Simulation summary

crystal; symmetry; case; experiment; functional; remark; result
NbWSe2Te2; P-6m2; neutral Cu interstitial, 24-atom cell, from the pure elements; -; PET-OMAD-S (machine-learned potential); doubtful: it includes the strain energy of another functional's geometry; defect formation energy 0.2 eV
MnGaGe (0 0 1) surface; P4/nmm, #129; 17.6 Å film; -; DFT-PBE; -; work function 4.7 eV
FeNi4; C2/m; Pt substituting for Ni, 1 in 24; -; DFT-PBE; -; "lattice constant a 7.950 Å; lattice constant b 3.562 Å; lattice constant c 5.619 Å; mean distance from the doped site to its 12 nearest neighbours 2.565 Å; change in volume per atom 1.730 %"
Ag2Ni3Sn2; C2/m, #12; -; -; PET-OMat-S (machine-learned potential); -; "shear modulus (Hill average) 18.62 GPa; Young's modulus (Hill average) 52.12 GPa; Poisson's ratio (Hill average) 0.400; longitudinal speed of sound in a polycrystal 3.611 km/s; transverse speed of sound in a polycrystal 1.478 km/s; elastic Debye temperature 191.8 K"
In4SbAs3; P-43m, #215; -; -; DFT-PBEsol; -; energy of mixing from InSb and InAs in the F-43m structure 17.14 meV/atom
Sn2SiGeO8; Immm, #71; -; -; DFT-PBEsol; -; mean distance from Si to its 6 nearest neighbours 1.831 Å
HfVO4; F222, #22; -; -; DFT-PBE; -; net moment 0.2 μB/atom
NiCu (1 1 0) surface; Pm-3m, #221; 8.0 Å film; -; DFT-PBE; -; work function 4.9 eV
TiSi (titanium monosilicide); Cmmm, #65; germanium replacing silicon (Ge_{Si}), 12.5% Ge; -; DFT-PBE; -; "lattice constant a 3.654 Å; lattice constant b 4.247 Å; lattice constant c 3.815 Å; mean distance from the doped site to its 12 nearest neighbours 2.790 Å; change in volume per atom 1.379 %"
Ge2BiSbTe5; Cm, #8; phosphorus replacing tellurium (P_{Te}) (site 4 of 5), 1 in 20; -; DFT-PBEsol; -; "lattice constant a 13.44 Å; lattice constant b 6.011 Å; lattice constant c 9.448 Å; mean distance from the doped site to its 5 nearest neighbours 2.745 Å; change in volume per atom -1.663 %"
rhombohedral BTO; -; neutral titanium vacancy defect (Vac_{Ti}), under -1.6% of biaxial strain in the (0001) plane, 35-atom cell; -; DFT-PBE; -; "net spin moment of the cell 4 μB; largest spin moment on one atom 0.369 μB"
rocksalt manganese monoxide (0 0 1) surface; Fm-3m, #225; 4.3 Å film; -; optB88-vdW; not the ground state; "density of states within about 0.2 eV of the Fermi level 0.268 states/eV per atom; spin polarisation near the Fermi level 7.51 %; largest spin moment on one atom 4.580 μB"
Sc3Ga5BAl3N12; P31m; -; -; DFT (r2SCAN); -; energy of formation -1.1 eV/atom
Ge; P43212; neutral H interstitial, 24-atom cell, from the pure elements; -; PET-MAD-S 1.6 (machine-learned potential); -; defect formation energy 0.7 eV
Pt2GeSi; P21/m; -; -; BLYP; -; density of states within about 0.2 eV of the Fermi level 0.263 states/eV per atom
Nb3CN2 (0 1 0) surface; Immm, #71; 8.8 Å film; -; DFT (LDA); -; work function 3.8 eV
Ga2SeS; P3m1, #156; -; -; PBE+D3(BJ); -; "lattice constant a 3.694 Å; lattice constant c 15.62 Å; density 4.505 g/cm³; mean distance to the nearest neighbour 2.418 Å; mean spacing of the layers 7.811 Å"
HfMoCN; P3m1; (11-20) surface, 7.4 Å film; -; DFT-PBEsol; -; surface energy 2.9 J/m2
Ge6SiC (11-20) surface; P3m1, #156; 9.6 Å film; -; DFT-PBE; -; surface energy 0.6 J/m2
CdZnTe2; Pmn21; (100) surface, 4.5 Å film; -; BLYP+D3(BJ); doubtful: it includes the strain energy of another functional's geometry; surface energy 0.5 J/m2
CsKTaCl6; I-4m2, #119; -; -; PET-OMat-S (machine-learned potential); -; energy of mixing from Cs2TaCl6 and K2TaCl6 in the Fm-3m structure 5.580 meV/atom
AlBNP; P-6m2, #187; under +1.5% of biaxial strain in the (0001) plane (on the ordered crystal's own axes); -; hybrid DFT (HSE06); -; "theoretical widest gap near the Fermi level 1.365 eV; theoretical gap between filled and empty levels 1.365 eV"
Ru3Pt (1 1 1) surface; Pm-3m, #221; 8.8 Å film; -; DFT-PBE; doubtful: it includes the strain energy of another functional's geometry; surface energy 2.2 J/m2
ZnCd3S4; P-43m, #215; neutral zinc vacancy defect (Vac_{Zn}), 32-atom cell; -; DFT-PBE; doubtful: the moment doesn't fit the electron count, so bands are partly filled on this k-mesh; "theoretical widest gap near the Fermi level 1.321 eV; theoretical gap between filled and empty levels 0.000 eV"
ThTe2I2; C2/m; -; -; r2SCAN+rVV10; -; theoretical smallest direct gap 1.080 eV
Fe3Co2NiSn6; Cmmm, #65; -; -; DFT-PBE; -; energy of formation -0.1 eV/atom
NiS (nickel monosulfide); Fm-3m, #225; -; NiS (R3m): volume = 14.02 Å³/atom (diffraction); PET-OMat-S (machine-learned potential); -; volume 13 Å³/atom
Cs2LiVS4; Fddd, #70; -; -; DFT-PBE; -; theoretical band gap 1.6 eV
YNbSe4; P-6m2, #187; neutral niobium-on-yttrium antisite defect (Nb_{Y}), 24-atom cell; -; PBE+D3(BJ); -; "mean outward shift of the defect site's first shell of neighbours -0.216 Å; largest shift of a host atom 0.216 Å"
SrZn2Sb2; P-3m1, #164; -; -; DFT-PBEsol; -; energy of formation -0.5 eV/atom
LuNi2B2C; I4/mmm; (100) surface, 3.4 Å film; -; DFT-PBEsol; -; density of states within about 0.2 eV of the Fermi level 0.510 states/eV per atom
CdS (cadmium sulphide); P-3m1, #164; antimony replacing cadmium (Sb_{Cd}), 1 in 18; -; DFT-PBE; -; "lattice constant a 3.877 Å; lattice constant c 6.537 Å; mean distance from the doped site to its 6 nearest neighbours 2.776 Å; change in volume per atom 1.357 %"